crystal & space group & system & experimental value & method & remark & result \\
\hline
ordered AlP$_{0.5}$As$_{0.5}$ & P$\bar{4}$m2 & +2% axial strain in the [110] direction & - & PBEsol & doubtful & mean high-frequency relative permittivity 8.954 \\
rock-salt AlN & - & - & AlN (P63mc): volume = 10.43 Å³/atom (diffraction) & BLYP & - & volume 8.8 Å³/atom \\
Al3NPAs & P3m1 & - & - & PBEsol & - & B$_0$ 94 GPa \\
YScInN$_3$ & I4mm & ε$_{biax}$ = -2% in the (100) plane & - & r2SCAN & - & hole effective mass (harmonic mean over directions) 0.420 m₀; strain energy per atom 13.14 meV/atom; half-trace of the in-plane stress tensor (compression negative) -8.358 GPa \\
Sr$_2$ScNbO$_6$ & Amm2 & ε$_{biax}$ = -3% in the (010) plane & - & revPBE & - & calculated VBM–CBM gap 1.24 eV \\
FeVS$_2$Se$_2$ & P$\bar{6}$m2 & - & - & PBE+D3(BJ) & - & net magnetization 0.36 μB per atom \\
chalcopyrite CuInSe$_2$ & I$\bar{4}$2d & ε$_{biax}$ = +1% in the (001) plane & unstrained CuInSe2 (I-42d): volume = 24.24 Å³/atom (diffraction) & PET-OMat-S+D3(BJ) (machine-learned potential) & - & volume 24.5 Å³/atom \\
rhombohedral Sb & R$\bar{3}$m & (0001) biaxial strain, ε$_∥$ = +2.4%, ε$_⊥$ = 0 & - & LDA & doubtful: the k-mesh, or the interpolation on it, may be too coarse & density of states within about 0.2 eV of the Fermi energy 0.067 states/eV per atom \\
TiWO$_4$ & Cmmm & - & - & PBE & - & density ρ 7.412 g/cc; ⟨d$_{NN}$⟩ 1.989 angstrom; cell length a 6.676 angstrom; lattice parameter b 6.918 angstrom; c-axis length 2.869 angstrom; average nearest-neighbor distance at the 6-coordinate Ti site 1.996 angstrom \\
Li3TaSe2Te2 & Cc & - & - & r2SCAN & doubtful: it includes the strain energy of another functional's geometry & relative energy vs. Cmm2 ordering 1.872 meV/atom \\
spinel Y$_2$CdSe$_4$ & Fd$\bar{3}$m & - & - & PET-OMat-S (machine-learned potential) & - & volume 29.4 Å³/atom \\
CaMgOS & P21/m & Pm order with 50% unlike pairs & - & MACE-MPA-0+D3(BJ) (machine-learned potential) & - & relative energy vs. R3m ordering -14.64 meV/atom \\
PbS & Fm$\bar{3}$m & same cell size and shape as PbSe & unstrained PbS (galena, Fm-3m): bulk modulus = 59.3 GPa (single crystal, 298 K, from single-crystal elastic constants) & PBE & - & B$_0$ 33 GPa \\
HfWO5 & Pm & - & - & r2SCAN & - & cell length a 3.877 angstrom; lattice parameter b 3.793 angstrom; c-axis length 6.543 angstrom; density ρ 7.715 g/cc; ⟨d$_{NN}$⟩ 1.893 angstrom; interaxial angle β in the conventional cell 98.36 ° \\
ordered CdSe$_{0.75}$Te$_{0.25}$ & P3m1 & -1.5% axial strain in the [0001] direction & - & PET-OMat-S+D3(BJ) (machine-learned potential) & - & lowest optical phonon frequency at Γ (imaginary shown as negative) 21.38 cm^-1 \\
Pb4Sb2O & I4/mmm & - & - & PBE & - & formation energy per atom -0.24 eV atom⁻¹ \\